DFT results

r²SCAN gives the (001) facet of SnF3 (tin fluoride) in Fm-3m (4.3-Å-thick slab) a calculated smallest direct gap of 3.736 eV.

GW (G₀W₀@PBEsol) gives a 2D sheet of CoIS in C2/m (layer count 2) a calculated smallest direct gap of 1.016 eV.

HSE12 gives the (11-20) facet of Al2As4BIn in R3m (5.9-Å-thick slab) a calculated smallest direct gap of 0.712 eV.

AM05 predicts that the (001) facet of Ca2N3P in Cmce (16.8-Å-thick slab) has a calculated smallest direct gap of 2.679 eV.

HSE predicts that fergusonite yttrium tantalate in C2/c has a calculated smallest direct gap of 5.912 eV. As measured, it has a band gap of 5.0 eV (transmittance).

HISS predicts that the (11-20) facet of CsCdTlCl6 (cesium cadmium thallium chloride) in P312 (10.2-Å-thick slab) has a calculated smallest direct gap of 3.992 eV.

HSE gives the (110) facet of BrCl4Na5 in C2/m (15.1-Å-thick slab) a calculated smallest direct gap of 5.567 eV.

HSE gives the (110) facet of Pb2SSe in P4/nmm (12.3-Å-thick slab) a calculated smallest direct gap of 1.904 eV. As measured, bulk PbS0.5Se0.5 (alloy, Fm-3m) has a band gap of 0.33 eV (300 K).

HSE predicts that the (100) facet of SrCaHgAs2 (strontium calcium mercury arsenide) in Cmc2_1 (8.7-Å-thick slab) has a calculated smallest direct gap of 1.036 eV.

HISS predicts that the (11-20) surface of Sr2AuN in R-3m (3.8 Å film) has a calculated smallest direct gap of 1.707 eV.

HSE12s gives the (11-20) facet of LaO6SbZr in P312 (5.4-Å-thick slab) a calculated smallest direct gap of 4.605 eV.

vdW-DF3-opt1 gives the (010) surface of SrCF in C2/m (6.1 Å film) a calculated smallest direct gap of 3.226 eV.

r²SCAN predicts that a (101) film of Sr2Sb2Te (about 12 Å thick (on the ordered crystal's own axes), with Bi for the outermost Sb) has a calculated smallest direct gap of 0.404 eV.

GGA-PBEsol predicts that the (110) facet of Br6Cs2Ge in Fm-3m (7.5-Å-thick slab) has a calculated smallest direct gap of 1.242 eV.

HSE gives the (100) facet of Y-Rh-Bi compound YRhBi2 in P4/nmm (6.8-Å-thick slab) (remark: doubtful) a calculated smallest direct gap of 0.472 eV.

HSE predicts that the (11-20) facet of SrCuP (strontium copper phosphide) in P-6m2 (18.2-Å-thick slab) (remark: doubtful) has a calculated smallest direct gap of 0.252 eV.

HSE predicts that the (100) facet of As4In5Sb in Imm2 (8.7-Å-thick slab) has a calculated smallest direct gap of 1.404 eV.

HSE predicts that the (010) facet of Cs2GeSeTe in P2_1/m (4.4-Å-thick slab) has a calculated smallest direct gap of 1.754 eV.

HSE gives In3Ga2As5 (indium gallium arsenide) in C2 a calculated smallest direct gap of 0.682 eV.

HISS+SOC predicts that the (010) facet of AgCdGaTe3 (silver cadmium gallium telluride) in Cm (8.9-Å-thick slab) has a calculated smallest direct gap of 2.255 eV.

HSE predicts that a film, in (110) orientation, of As2Cs2Ga2O (film thickness ~8 Å, plane indexed on the ordered lattice, Rb replacing the outermost Cs atoms) has a calculated smallest direct gap of 2.024 eV.

r²SCAN predicts that the (010) surface of Y2Cu2O5 in C2/m (7.8 Å film) (remark: doubtful: the gap is so narrow that the bands may be crossed or inverted) has a calculated smallest direct gap of 0.116 eV.

rVV10 predicts that a sheet of Sn2ZnO3 in Pmmn (1 layer) has a calculated smallest direct gap of 2.696 eV.

mTASK predicts that SeSr3Te2 in Immm has a calculated smallest direct gap of 4.057 eV.